Task: estimate the GGA-PBEsol result for Mn2Cu2N (P4/mmm).
Answer: lattice constant a 3.855 Å, lattice constant c 3.751 Å, density 7.475 g/cm³ and mean distance to the nearest neighbour 2.059 Å

In experiments on C19Cr2Fe3O19Sb2 (P-1), a = 9.105, b = 10.458, c = 16.242 Å (single crystal, 293 K, single-crystal X-ray diffraction, on the paper's own axes).
Task: estimate the r2SCAN+rVV10 result for C19Cr2Fe3O19Sb2 (P-1) (-3% uniaxial strain along [010]).
Answer: lattice constant a 8.851 Å, lattice constant b 9.864 Å, lattice constant c 15.83 Å, density 2.582 g/cm³, mean distance to the nearest neighbour 1.278 Å and shortest distance from C to its first shell of neighbours 1.141 Å

Task: estimate the r²SCAN result for Ni3Sb (P6_3/mmc) (at 20 gigapascals).
Answer: lattice constant a 5.082 Å, lattice constant c 4.120 Å, density 10.74 g/cm³, mean distance to the nearest neighbour 2.493 Å, shortest distance from Sb to its first shell of neighbours 2.541 Å and longest distance from Sb to its first shell of neighbours 2.550 Å

When unstrained BeSe (sphalerite, F-43m) is measured, a = 5.13 Å and the density is 4.315 g/cm³.
Task: estimate the HSE06 result for B3 BeSe ((111) biaxial strain, ε = -2%).
Answer: lattice constant a 5.088 Å, density 4.438 g/cm³, mean distance to the nearest neighbour 2.196 Å, shortest distance from Be to its first shell of neighbours 2.196 Å, longest distance from Be to its first shell of neighbours 2.225 Å and strain normal to the (111) plane 0.775 %

Q: What does r2SCAN+D3(BJ) give for NbW2S5Te (Cm) ((010) biaxial strain, ε = -1%)?
A: The lattice constant a is 12.60 Å, the lattice constant b is 3.306 Å, the lattice constant c is 9.869 Å, the density is 7.128 g/cm³, the mean distance to the nearest neighbour is 2.439 Å and the shortest distance from W to its first shell of neighbours is 2.378 Å.

Task: estimate the r²SCAN result for YIrAgAl5 (C2/m) (uniaxial [010] strain of +2%).
Answer: lattice constant a 8.400 Å, lattice constant b 9.879 Å, lattice constant c 8.021 Å, density 5.950 g/cm³, mean distance to the nearest neighbour 2.582 Å and shortest distance from Ag to its first shell of neighbours 2.541 Å

Q: What does r²SCAN give for TaIr3Ga2 (P4/mmm) (at 5 gigapascals)?
A: The lattice constant a is 2.904 Å, the lattice constant c is 10.09 Å, the density is 17.50 g/cm³, the mean distance to the nearest neighbour is 2.620 Å and the mean distance from the Ga site to its 8 nearest neighbours is 2.589 Å.

When unstrained Ti (α, hexagonal, P63/mmc) is measured, the density is 4.5 g/cm³. When unstrained Ti (ω, P6/mmm) is measured, a = 4.63, c = 2.81 Å.
Task: estimate the r²SCAN result for ω-Ti (uniaxial [0001] strain of -0.5%).
Answer: lattice constant a 4.572 Å, lattice constant c 2.810 Å, density 4.687 g/cm³, mean distance to the nearest neighbour 2.697 Å, shortest distance from Ti to its first shell of neighbours 2.640 Å and longest distance from Ti to its first shell of neighbours 2.990 Å

Q: What does GGA-PBEsol give for Ir3Sn4 (C2/m)?
A: The lattice constant a is 12.47 Å, the lattice constant b is 4.175 Å, the lattice constant c is 5.542 Å, the density is 12.59 g/cm³, the mean distance to the nearest neighbour is 2.664 Å and the β of the conventional cell is 106.0 °.

Task: estimate the GGA-PBEsol result for TiVO4 (I41md).
Answer: lattice constant a 6.443 Å, lattice constant c 5.803 Å, density 4.489 g/cm³ and mean distance to the nearest neighbour 1.855 Å

Task: estimate the GGA-PBEsol result for Gd3NbO7 (C2221) (at 5 GPa).
Answer: lattice constant a 7.378 Å, lattice constant b 10.46 Å, lattice constant c 7.449 Å, density 7.820 g/cm³, mean distance to the nearest neighbour 2.086 Å and shortest distance from Gd to its first shell of neighbours 2.210 Å

Q: What does GGA-PBEsol give for Li7Cu (Cmmm)?
A: The lattice constant a is 7.705 Å, the lattice constant b is 12.55 Å, the lattice constant c is 2.906 Å, the density is 1.325 g/cm³, the mean distance to the nearest neighbour is 2.715 Å and the shortest distance from Li to its first shell of neighbours is 2.603 Å.

Task: estimate the HSE06+D3 result for ordered SbScSe1.5Te1.5 (R3m) ((0001) biaxial strain, ε = -1%).
Answer: lattice constant a 3.999 Å, lattice constant c 59.03 Å, density 5.808 g/cm³, mean distance to the nearest neighbour 2.816 Å, shortest distance from Se to its first shell of neighbours 2.662 Å and longest distance from Se to its first shell of neighbours 3.081 Å

Q: What does r²SCAN give for Au2Cu (Cmcm) (+1% biaxial strain in the (001) plane)?
A: The lattice constant a is 3.687 Å, the lattice constant b is 12.49 Å, the lattice constant c is 4.110 Å, the density is 16.05 g/cm³, the mean distance to the nearest neighbour is 2.711 Å and the shortest distance from Au to its first shell of neighbours is 2.703 Å.

Q: What does r²SCAN give for TiVMo2O6 (R3)?
A: The lattice constant a is 4.900 Å, the lattice constant c is 15.14 Å, the density is 6.119 g/cm³, the mean distance to the nearest neighbour is 2.001 Å, the shortest distance from Ti to its first shell of neighbours is 1.965 Å and the longest distance from Ti to its first shell of neighbours is 2.109 Å.

Task: estimate the GGA-PBEsol result for MnPt2Al (Cmmm) ((010) biaxial strain, ε = +3%) (remark: not the ground state).
Answer: lattice constant a 5.789 Å, lattice constant b 6.847 Å, lattice constant c 2.928 Å, density 13.51 g/cm³, mean distance to the nearest neighbour 2.677 Å and shortest distance from Pt to its first shell of neighbours 2.677 Å

Q: What does GGA-PBEsol give for ordered Al0.5In0.5 (Pmma)?
A: The lattice constant a is 5.076 Å, the lattice constant b is 3.129 Å, the lattice constant c is 5.362 Å, the density is 5.528 g/cm³ and the mean distance to the nearest neighbour is 3.023 Å.

Q: What does GGA-PBEsol give for FeCo3Al2 (P4/mmm) (+0.5% uniaxial strain along [001])?
A: The lattice constant a is 2.819 Å, the lattice constant c is 8.480 Å, the density is 7.060 g/cm³, the mean distance to the nearest neighbour is 2.430 Å, the shortest distance from Al to its first shell of neighbours is 2.451 Å and the longest distance from Al to its first shell of neighbours is 2.472 Å.

Q: What does r²SCAN give for MgTiF6 (P-31c)?
A: The lattice constant a is 4.930 Å, the lattice constant c is 9.137 Å, the density is 3.214 g/cm³ and the mean distance to the nearest neighbour is 1.891 Å.

Task: estimate the GGA-PBEsol result for Hf2CrMn (Fm-3m) (uniaxial [111] strain of -3%).
Answer: lattice constant a 6.317 Å, density 12.24 g/cm³, mean distance to the nearest neighbour 2.659 Å, shortest distance from Cr to its first shell of neighbours 2.666 Å, longest distance from Cr to its first shell of neighbours 2.758 Å and mean transverse strain 1.041 %

Experiment gives RhGe4 (P3121) a = 6.191, c = 7.808 Å (290 K, X-ray diffraction) and a density of 7.56 g/cm³ (calculated from X-ray cell).
Q: What does r²SCAN give for RhGe4 (P3_121)?
A: The lattice constant a is 6.217 Å, the lattice constant c is 7.829 Å, the density is 7.480 g/cm³ and the mean distance to the nearest neighbour is 2.540 Å.

Task: estimate the HSE06 result for NaLu2NbO6 (R3) (R3 ordered phase, 100% dissimilar pairs).
Answer: lattice constant a 5.566 Å, lattice constant c 14.89 Å, density 7.006 g/cm³ and mean distance to the nearest neighbour 2.060 Å

Task: estimate the r²SCAN result for Ca3Y (Cmmm) (at 2 gigapascals).
Answer: lattice constant a 4.049 Å, lattice constant b 5.920 Å, lattice constant c 12.20 Å, density 2.375 g/cm³, mean distance to the nearest neighbour 3.576 Å and shortest distance from Ca to its first shell of neighbours 3.572 Å

Q: What does r²SCAN give for Ta3Rh5 (Cmmm)?
A: The lattice constant a is 7.575 Å, the lattice constant b is 8.128 Å, the lattice constant c is 3.964 Å, the density is 14.39 g/cm³, the mean distance to the nearest neighbour is 2.675 Å and the shortest distance from Ta to its first shell of neighbours is 2.644 Å.

Q: What does r²SCAN give for Ba2MgWO6 (I4/mmm)?
A: The lattice constant a is 5.738 Å, the lattice constant c is 8.114 Å, the density is 7.196 g/cm³ and the mean distance to the nearest neighbour is 2.142 Å.

Task: estimate the r²SCAN result for V4MnMo3 (Im-3m).
Answer: lattice constant a 6.033 Å, density 8.265 g/cm³ and mean distance to the nearest neighbour 2.613 Å

Q: What does r2SCAN+D3(BJ) give for Se2S (C2)?
A: The lattice constant a is 7.338 Å, the lattice constant b is 4.476 Å, the lattice constant c is 4.806 Å, the density is 3.998 g/cm³, the mean distance to the nearest neighbour is 2.227 Å and the β of the conventional cell is 90.62 °.

Experiment gives NaNbO3 (orthorhombic, Pbcm) at ambient pressure a density of 4.55 g/cm³. Experiment gives NaNbO3 (phase I, cubic perovskite, Pm-3m) at ambient pressure a = 3.93 Å (approximate value).
Q: What does HSE06 give for cubic NaNbO3 (at 4 gigapascals)?
A: The lattice constant a is 3.908 Å, the density is 4.559 g/cm³, the mean distance to the nearest neighbour is 2.116 Å, the shortest distance from Na to its first shell of neighbours is 2.764 Å, the longest distance from Na to its first shell of neighbours is 2.764 Å and the change in volume is -1.837 %.

Task: estimate the r²SCAN result for SnGe5 (Cm) (at 1 GPa).
Answer: lattice constant a 15.25 Å, lattice constant b 4.081 Å, lattice constant c 9.770 Å, density 5.473 g/cm³, mean distance to the nearest neighbour 2.476 Å and shortest distance from Ge to its first shell of neighbours 2.423 Å

Task: estimate the r²SCAN result for Ni2Cu2Al3 (I4mm) ((001) biaxial strain, ε = -1.2%).
Answer: lattice constant a 2.885 Å, lattice constant c 20.18 Å, density 6.436 g/cm³, mean distance to the nearest neighbour 2.473 Å, shortest distance from Al to its first shell of neighbours 2.408 Å and longest distance from Al to its first shell of neighbours 3.106 Å

Q: What does GGA-PBEsol give for Co9AuSn2 (P-3m1)?
A: The lattice constant a is 4.116 Å, the lattice constant c is 10.20 Å, the density is 10.70 g/cm³ and the mean distance to the nearest neighbour is 2.495 Å.

Q: What does r²SCAN give for CaInAlF6 (P312)?
A: The lattice constant a is 5.589 Å, the lattice constant c is 5.581 Å, the density is 3.254 g/cm³ and the mean distance to the nearest neighbour is 1.973 Å.